Calculated properties

1. Rb2SeBr4 (P4/mmm): DFT-HSE06 calculated VBM–CBM gap 2.44 eV
2. CeHg3Se2F6 (P-3m1): DFT-HSE06 calculated VBM–CBM gap 3.38 eV
3. tungsten(IV) oxide (Pbcn): DFT-r2SCAN calculated VBM–CBM gap 0.00 eV
4. HoCuSnCl6 (P3): DFT-HSE06 (remark: 4f levels left out) calculated VBM–CBM gap 4.32 eV
5. Zn(NH3)CN2 (Cc): r2SCAN+rVV10 calculated VBM–CBM gap 3.27 eV
6. KUO3F (I4mm): DFT-HSE06 calculated VBM–CBM gap 3.55 eV
7. K2SnAs2O6 (R-3m): DFT-HSE06 calculated VBM–CBM gap 3.87 eV
8. LiTlSe (P4/nmm): DD-r2SCANH with spin-orbit coupling calculated VBM–CBM gap 1.37 eV
9. RbNaCrO4 (Cmcm): r2SCAN+rVV10 calculated VBM–CBM gap 3.24 eV
10. CdZnSe2 (P3m1): DFT-HSE06 calculated VBM–CBM gap 1.65 eV; vs measured: CdZnSe2 (alloy, F-43m): band gap = 2.1 eV (experimental value quoted from Adachi's 2009 compilation)
11. B2As4O9 (P63): DFT-HSE06 calculated VBM–CBM gap 4.72 eV
12. Ba3Ti3O6(BO3)2 (P-62m): G0W0 with spin-orbit coupling calculated VBM–CBM gap 4.13 eV
13. RbSeO2F (Ama2): DFT-r2SCAN calculated VBM–CBM gap 3.93 eV
14. LiSc(TeO3)2 (R3): DFT-r2SCAN calculated VBM–CBM gap 3.43 eV
15. sodium antimony hexafluoride (R-3): DFT-HSE06 calculated VBM–CBM gap 7.79 eV
16. ThAlH (Cmcm): r2SCAN+rVV10 calculated VBM–CBM gap 0.00 eV